First-principles data

According to r²SCAN with spin-orbit coupling, BiSeI in P3m1 has a spin splitting at the top of the valence band with the r2SCAN meta-GGA of 156 meV, an α<sub>R</sub> (VBM, r2SCAN) of 1.31 eV Å, a fraction of the valence-band-edge spin texture along a single axis (r2SCAN) of 50 %, an overall uniaxial spin fraction at the valence band maximum in r²SCAN of 50 % and a r2SCAN spin splitting at the conduction band minimum of 484 meV.
According to r²SCAN+U, CrOF in P4<sub>2</sub>/m has a volume per atom of 10.6 Å³ per atom.
According to r²SCAN+U (U by linear response), Mn2CrCl6 in Pnnm (element: Cr) has a band gap calculated with r2SCAN+U using its own U and without V of 4.00 eV.
According to r2SCAN meta-GGA, LN-type SnZnO<sub>3</sub> has a magnetic moment of 0.00 μ_B/atom.
At the r²SCANh level, K<sub>2</sub>LiScP<sub>2</sub> (potassium lithium scandium phosphide) in P-4m2 shows a calculated electronic band gap of 2.48 eV.
At the DFT (PBE) level, Lu<sub>2</sub>CsS<sub>2</sub>I<sub>3</sub> in C2/m shows a mass per unit volume of 5.13 g/cc, an E<sub>compound</sub> − E<sub>competing</sub> phases of 39 meV atom⁻¹ and an atomisation energy per atom of 4.07 eV per atom.
At the r2SCAN meta-GGA level, YPt<sub>2</sub>Al intermetallic in Pnma shows an E<sub>f</sub> of -1.24 eV per atom.
At the DFT (PBE) level, Y<sub>6</sub>WO<sub>12</sub> (yttrium tungsten oxide) in R-3 shows a volume per atom of 13.7 Å³ per atom. As measured, it has a volume of 13.45 Å³/atom (diffraction).
According to r²SCAN+D4, PH<sub>4</sub>Cl<sub>5</sub> in Cm has a magnetic moment of 0.00 μ_B/atom.
At the r2SCAN meta-GGA level, CsNaMgI<sub>4</sub> (cesium sodium magnesium iodide) in I222 shows a mass per unit volume of 3.41 g/cc and an atomisation energy per atom of 2.66 eV per atom.
According to r2SCAN meta-GGA, Ta<sub>2</sub>NiSi<sub>2</sub> (tantalum nickel silicide) in Immm has a volume per atom of 13.9 Å³ per atom.
At the r²SCAN+rVV10 level, TmTl<sub>3</sub>TeSe<sub>5</sub> in Cm shows a volume per atom of 28.3 Å³ per atom.
At the r²SCAN+rVV10 level, Cr<sub>2</sub>La<sub>2</sub>O<sub>5</sub>N in P1 shows a mass per unit volume of 6.84 g/cc, an E<sub>compound</sub> − E<sub>competing</sub> phases of 64 meV atom⁻¹ and an atomisation energy per atom of 6.35 eV per atom.
According to r2SCAN meta-GGA, PaP<sub>2</sub> (protactinium phosphide) in P4/nmm has an incompressibility of 129 GPa.
At the r2SCAN meta-GGA level, CsCd<sub>4</sub>As<sub>3</sub> (cesium cadmium arsenide) in P4/mmm shows a volume per atom of 28.1 Å³ per atom. Experiment gives it a volume of 27.29 Å³/atom (200 K, diffraction).
At the r2SCAN meta-GGA level, Y<sub>2</sub>MgRu<sub>3</sub> intermetallic in R-3m (remark: the magnetic order is undecided) shows a magnetic moment of 0.33 μ_B/atom.
According to r2SCAN meta-GGA, Li3AlN2 in Ibam has a calculated electronic band gap of 3.54 eV. Experimentally, Li3AlN2 (cubic, Ia-3) has a band gap of 4.4 eV.
At the r2SCAN meta-GGA level, Rb<sub>5</sub>Cu<sub>4</sub>O<sub>9</sub> (rubidium copper oxide) in Immm shows a mass per unit volume of 3.82 g/cc, an E<sub>compound</sub> − E<sub>competing</sub> phases of 82 meV atom⁻¹ and an atomisation energy per atom of 3.55 eV per atom.
At the HSE06 hybrid DFT level, CuCs<sub>5</sub>O<sub>2</sub>S in P4/mmm shows a calculated electronic band gap of 2.19 eV.
According to r²SCAN with independent particles and HSE06's gap, where absorption reaches 1 per μm, RhNbO<sub>4</sub> (rhodium niobium oxide) in P-1 (gap: HSE06, wavelength: 589, thickness: 500) (remark: by direct transitions alone, 0.15 eV above the indirect gap) has an optical absorption edge taken at α = 1 μm⁻¹ of 1.78 eV.
According to r2SCAN meta-GGA, YGaSi (yttrium gallium silicide) in I-4m2 has a magnetic moment of 0.00 μ_B/atom.
According to DFT (PBE), NH<sub>4</sub>Cl in F-43m has an E<sub>f</sub> of -0.63 eV per atom. Measurements on NH4Cl (solid, Pm-3m) find a formation enthalpy of -315 kJ/mol, or -0.544 eV/atom (298 K).
According to r2SCAN meta-GGA, Lu<sub>2</sub>YHg<sub>3</sub> intermetallic in P-3m1 has a shear modulus G of 32 GPa and a modulus of elasticity of 84 GPa.
According to r²SCANh, LiBaIn2Cl5 in P-42m has a magnetic moment of 0.00 μ_B/atom.